Computed values

[PBE+D3(BJ)] Bi2Te2Se [R-3m], sheet, 3 layers: ⟨d_NN⟩ = 3.051 Å, thickness between the outermost atoms = 27.05 Å, average interlayer distance d = 9.912 Å
[vdW-DF-C09] Mo4Se7Te [P3m1], neutral Se vacancy (site 3 of 7), 36-atom cell: calculated energy gap between occupied and unoccupied states = 0.082 eV
[PBE+D3(BJ)] NbMoS4 [P-3m1, trigonal], point defect Vac_Nb[0], pure-element reservoirs, 36-atom supercell: energy of formation = 6.06 eV
[optB88-vdW] SnGeSe2 [Pmc21, orthorhombic], freestanding sheet, 1L (remark: doubtful): ionisation energy = 4.94 eV
[GGA-PBEsol] Ti4Al2BC [P-3m1, trigonal], point defect O_C, substituted fraction x = 1/4: unit-cell edge length a = 3.070 Å, unit cell dimension c = 13.72 Å, mean distance between the dopant and its 6 nearest neighbours = 2.109 Å, ΔV/V (per-atom volumes) = -0.932 %
[SevenNet-l3i5 (machine-learned potential)] MnReGe2 [P21] (remark: without LO-TO splitting): highest-frequency Γ mode without LO–TO splitting = 301 cm-1
[LDA] 2H-WSe2, point defect Cl_Se, substituted fraction x = 1/16 (remark: doubtful: the cell may not be fully relaxed): M_tot per cell = 0.001 μ_B, maximum spin magnetic moment on a single atom = 0.000 μ_B
[PET-MAD-S 1.6 (machine-learned potential)] Ir3Pt [P63/mmc, hexagonal]: V/N = 14.6 Å³ per atom
[LDA] TiNbRu2 [Fm-3m, cubic], (110) facet, 6.6 Å thick film (remark: doubtful: it includes the strain energy of another functional's geometry): surface energy per unit area = 2.72 J/m²
[GGA-PBE] Ru3Sb [Pm-3m] (remark: doubtful): mean magnitude of the group velocity on the Fermi surface = 2.331 10⁵ m/s
[r²SCAN] Ti4Si3Ge [P2/m, monoclinic]: density of states within about 0.4 eV of the Fermi energy = 0.515 states/eV per atom
[r²SCAN] MgMnMo2N4 [P-3m1, trigonal], (11-20) facet, 7.1 Å thick film: net magnetic moment μ = 0.34 μB per atom
[revPBE] Ga3PAs2 [Imm2, orthorhombic], (100) facet, 6.0 Å thick film: conduction band minimum below the vacuum level = 4.55 eV
[HSE06@PBE] CdCl2 [R-3m, rhombohedral], freestanding sheet, 1L: calculated minimum direct band gap = 5.309 eV [experiment: bulk CdCl2 (R-3m): band gap 6.4 eV (single crystal, near-normal-incidence reflectance)]
[GGA-PBE] CsNa2BO3, (100) thin film, thickness ≈ 9 Å, S substituted for the outermost O: calculated minimum direct band gap = 1.866 eV
[GGA-PBEsol] BiSbSe3, freestanding sheet: unit-cell edge length a = 4.052 Å, cell length b = 7.024 Å, ⟨d_NN⟩ = 2.844 Å, thickness between the outermost atoms = 6.916 Å, mean separation ⟨d⟩ between selenium and its 3 closest neighbors = 2.868 Å